DFT results

According to HSE06 hybrid DFT, monoclinic CoRh2Se4 in C2/m has a computed bandgap energy of 0.00 eV.
At the DFT (PBEsol) level, cubic Al3Fe2Ga in Fd-3m (same cell size and shape as Fe2Al3Si) shows a computed bandgap energy of 0.00 eV.
At the HSE06 hybrid DFT level, stannite Cu2CdSnS4 in I-42m shows a computed bandgap energy of 1.24 eV. When it is measured, the band gap is 1.45 eV.
According to PBE0@PBE, rhombohedral BiLaO6Sn2 in R-3 has a computed bandgap energy of 2.84 eV.
According to optB88-vdW, monoclinic Cd4O8SiSn in P2/m (4.5 GPa) has a computed bandgap energy of 0.61 eV.
At the HSE06 hybrid DFT level, tetragonal AlAsPSb in I41md shows a computed bandgap energy of 0.00 eV.
At the mTASK level, C3H5Sb3O8 in Cmc21 shows a computed bandgap energy of 0.00 eV.
According to DFT (PBEsol), HfZrRuNi in P4mm has a computed bandgap energy of 0.00 eV.